Computed values

Calculations on Hf7N8 (space group P-1, #2) with r²SCAN yield an atomic volume of 12 Å³ per atom.

Calculations on Al6CoFe5 (space group Cmmm, #65) (NM calculation) with r²SCAN yield an atomic volume of 11 Å³ per atom.

With r²SCAN, we obtain for H5Ti4 (space group P-42m, #111) an atomic volume of 9 Å³ per atom.

Calculations on K4Ni3O6 (space group P1, #1) with r²SCAN+U yield an atomic volume of 16 Å³ per atom.

Calculations on NiPdSi2 (space group Pmc2_1, #26) with r²SCAN yield an atomic volume of 13 Å³ per atom.

With r²SCAN, we obtain for O3Pm2 (space group Ia-3, #206) an atomic volume of 17 Å³ per atom.

Calculations on Li2NiO4Si (space group Pmn2_1, #31) with r²SCAN+U yield an atomic volume of 10 Å³ per atom.

Calculations on CrPdTi2 (space group P4/mmm, #123) with r²SCAN yield an atomic volume of 15 Å³ per atom.

Calculations on Ag2CuPS4 (space group I-4, #82) with r²SCAN yield an atomic volume of 20 Å³ per atom.

With r²SCAN, we obtain for HfNZr3 (space group Pmn2_1, #31) an atomic volume of 19 Å³ per atom.

With HSEsol, we obtain for ordered CdTe0.5Se0.5 (space group P-4m2, #115) an atomic volume of 31 Å³ per atom.

With r²SCAN, we obtain for FeNbSi (space group Pnma, #62) an atomic volume of 14 Å³ per atom.

With r²SCAN+U, we obtain for Mn7O12Y (space group Im-3, #204) an atomic volume of 10 Å³ per atom.

Calculations on RbS3Sn (space group P-1, #2) with r²SCAN+rVV10 yield an atomic volume of 28 Å³ per atom.

With r²SCAN, we obtain for Gd2CoOs3Ge4 (space group P-4m2) an atomic volume of 17 Å³ per atom.

Calculations on monoclinic AgO with r²SCAN yield an atomic volume of 14 Å³ per atom. As measured, AgO (P21/c) has a volume of 13.33 Å³/atom (diffraction).

With r²SCAN, we obtain for CPV2 MAX phase an atomic volume of 11 Å³ per atom.

With r²SCAN, we obtain for Hf3GaC (space group Cmcm) an atomic volume of 17 Å³ per atom.

With r²SCAN+U, we obtain for Mo3Ni2O8 (space group P6_3mc, #186) an atomic volume of 11 Å³ per atom.

With HSE06, we obtain for pyrochlore Cd2O7Sb2 an atomic volume of 12 Å³ per atom.

With r²SCAN, we obtain for Be2MgSe3 (space group Cmc2_1, #36) an atomic volume of 20 Å³ per atom.

Calculations on Mg3NiO4 (space group R-3m, #166) with r²SCAN+U yield an atomic volume of 9 Å³ per atom.

With r²SCAN+U, we obtain for Ba3Mo2O8 (space group C2) an atomic volume of 17 Å³ per atom.

With r²SCAN+rVV10, we obtain for ClLa4N2 (space group R-3m, #166) an atomic volume of 24 Å³ per atom.

Calculations on (C4H6O4)(CH4ON2) (space group P-1, #2) with r²SCAN+rVV10 yield an atomic volume of 9 Å³ per atom.

Calculations on ordered Pd2Sn0.5Si0.5 (space group Pmc2_1, #26) with r²SCAN+rVV10 yield an atomic volume of 16 Å³ per atom.

Calculations on H10Mg3Sr2 (space group C2/m, #12) with r²SCAN yield an atomic volume of 11 Å³ per atom.

Calculations on FeGaMn (space group P6_3/mmc, #194) with r²SCAN yield an atomic volume of 13 Å³ per atom.

With r²SCAN, we obtain for Zr3S (space group Cmcm) an atomic volume of 20 Å³ per atom.

With r²SCAN, we obtain for orthorhombic FeGaO3 (space group Pna21) an atomic volume of 10 Å³ per atom.

Calculations on As4Ge2HgMg (space group I-4, #82) with r²SCAN+rVV10 yield an atomic volume of 25 Å³ per atom.

Calculations on BaCaGe2Zn2 (space group P-3m1, #164) (NM calculation) with r²SCAN yield an atomic volume of 24 Å³ per atom.